compound, space group, case, measured, theory, remark, result
hexagonal SnIrY, "P6̄2m, hexagonal", -, -, "r2SCAN+rVV10, from the Fermi surface", -, mean plasma frequency 3.37 eV
tetragonal CdTl₂SiTe₄, "I4̄2m, tetragonal", -, -, GGA-PBEsol, without LO-TO splitting, top optical phonon 325 cm⁻¹
trigonal In₄Rb₂O₇, "P3̄1m, trigonal", -, -, r2SCAN+rVV10, -, net moment 0.00 μB per atom
cubic AlCu₂Mg, "Fm3̄m, cubic", -, -, GGA-PBEsol, -, energy of formation -0.17 eV per atom
orthorhombic PbI₂O₆, "Pbcn, orthorhombic", -, PbI2O6 (phase not stated): formation enthalpy = -118.4 kcal/mol (298 K), r2SCAN+rVV10, -, energy of formation -0.67 eV per atom
hexagonal NiCaSr₂Si, "P6̄m2, hexagonal", -, -, GGA-PBEsol, -, density 3.14 g/cm³; states at Fermi level 1.09 per eV per atom
K4CaZnSe4, I222, -, -, "r2SCAN with independent particles and HSE06's gap, at long wavelengths", -, long-wave birefringence by independent particles 0.065; long-wave refractive index by independent particles 1.98
CaNi2Ga3, P6/mmm, -, -, r²SCAN, -, theoretical band gap 0.00 eV
Mo3B4, Immm, -, -, r²SCAN, -, volume 9.6 Å³ per atom
trigonal Ir₂BaAsP, "P3₁, trigonal", -, -, r²SCAN, -, volume 20.6 Å³ per atom
monoclinic V₂PbO₆, "Cm, monoclinic", -, V2PbO6 (Pnma): band gap = 2.6 eV, r2SCAN+rVV10, -, theoretical least direct gap 2.76 eV
orthorhombic PdLiRbAs₂, "Cmcm, orthorhombic", -, -, r²SCAN, -, volume 23.6 Å³ per atom
triclinic MoTe₄Br, "P1̄, triclinic", -, -, HSE06 with spin-orbit coupling, -, excess of the least direct gap over the band gap by HSE06 with spin-orbit coupling 0.03 eV; narrowing of HSE06's band gap by spin-orbit coupling 0.06 eV
monoclinic ThTe₂I₂, "C2/m, monoclinic", -, -, r2SCAN+D4, -, energy of formation -1.18 eV per atom
cubic PtCaSr, "F4̄3m, cubic", "wavelength: 633, thickness: 10", -, "PBEsol, from the optical spectrum", -, plasma energy of the free electrons 2.05 eV
NASICON-type TlTi₂P₃O₁₂, -, -, -, r2SCAN+rVV10, -, energy of formation -2.69 eV per atom